## orthorhombic CaMgTi2O6 (No. 44)
DFT-PBE results
hole conductivity effective mass (directional harmonic mean): 1.108 m₀

## BaSr2Zr3O9 (P-3m1)
LDA+U results
remark: doubtful
hole conductivity effective mass (directional harmonic mean): 1.206 m₀

## tetragonal MgHfO3 (No. 99)
LDA+U results
remark: doubtful
hole conductivity effective mass (directional harmonic mean): 1.742 m₀

## trigonal Ga4SeS3 (No. 156), (0001) in-plane biaxial strain of +0.8%
PBE+D3 results
hole conductivity effective mass (directional harmonic mean): 0.323 m₀

## α-LiAlO2, (0001) in-plane biaxial strain of +1.5%
DFT-PBE results
hole conductivity effective mass (directional harmonic mean): 1.771 m₀

## monoclinic K2CoI4 (No. 11), biaxially strained by +1.6% in the (001) plane, cell otherwise fixed
DFT-PBEsol results
remark: doubtful
hole conductivity effective mass (directional harmonic mean): 3.160 m₀

## thortveitite-type Cd2As2O7
rVV10 results
hole conductivity effective mass (directional harmonic mean): 1.589 m₀

## orthorhombic Hf3Si3N8 (No. 44)
GLLB-SC results
remark: doubtful
hole conductivity effective mass (directional harmonic mean): 0.712 m₀

## NaNbO3 (Pm-3m)
PBE+SOC results
remark: doubtful
hole conductivity effective mass (directional harmonic mean): 1.696 m₀

## NaAuRe2O8 (I-4), at 6 GPa
DFT-PBEsol results
remark: doubtful
hole conductivity effective mass (directional harmonic mean): 3.716 m₀

## HfPtS4 (P2/m), +1.5% biaxial strain in the (100) plane, other dimensions held
PBE+D3(BJ) results
hole conductivity effective mass (directional harmonic mean): 0.639 m₀
total energy per atom referenced to zero strain: 4.209 meV atom⁻¹
⟨σ_∥⟩ (tension positive): 2.333 GPa

## In5P4As (I-4m2)
WC results
hole conductivity effective mass (directional harmonic mean): 0.084 m₀

## orthorhombic KTiHf2O6 (No. 38)
SCAN results
remark: doubtful
hole conductivity effective mass (directional harmonic mean): 7.679 m₀

## orthorhombic NaLaZr2O6 (No. 38)
DFT-PBE results
remark: doubtful: the cell isn't fully relaxed
hole conductivity effective mass (directional harmonic mean): 1.472 m₀

## BiTaF8 (Cmmm)
DFT-PBE results
remark: doubtful
hole conductivity effective mass (directional harmonic mean): 1.476 m₀

## tetragonal LiLaSn2O6 (No. 121)
DFT-PBEsol results
remark: doubtful
hole conductivity effective mass (directional harmonic mean): 1.954 m₀

## orthorhombic Al5B2P7 (No. 44), biaxially strained by +3% in the (001) plane, cell otherwise fixed
DFT-PBE results
hole conductivity effective mass (directional harmonic mean): 0.297 m₀

## monoclinic LiCrO2 (No. 12)
mBJ results
hole conductivity effective mass (directional harmonic mean): 2.754 m₀
largest local magnetic moment (spin contribution): 2.714 Bohr magnetons
experiment: LiCrO2 (R-3m): ordered moment = 2.68 μB (for Cr, neutron diffraction)

## Ge2SiN4 (Pm)
PBE+D3(BJ) results
remark: doubtful
hole conductivity effective mass (directional harmonic mean): 1.344 m₀

## B1 RbI
DFT-PBE results
hole conductivity effective mass (directional harmonic mean): 1.174 m₀

## rhombohedral RbBe2BO3F2 (No. 155), -3% uniaxial deformation along [0001]
DFT-PBEsol results
hole conductivity effective mass (directional harmonic mean): 2.635 m₀
total energy per atom referenced to zero strain: 1.220 meV atom⁻¹
uniaxial stress (tension positive): -0.948 GPa

## orthorhombic InScAlAs3 (No. 44)
DFT-PBE results
hole conductivity effective mass (directional harmonic mean): 0.638 m₀

## monoclinic HgZnS2 (No. 8), (001) in-plane biaxial strain of -0.8%
DFT-PBEsol results
hole conductivity effective mass (directional harmonic mean): 0.161 m₀

## Ga6AlSb7 (Imm2), -0.5% biaxial strain in the (001) plane
DFT-PBEsol results
remark: doubtful: the gap is so narrow that the bands may be inverted
hole conductivity effective mass (directional harmonic mean): 0.040 m₀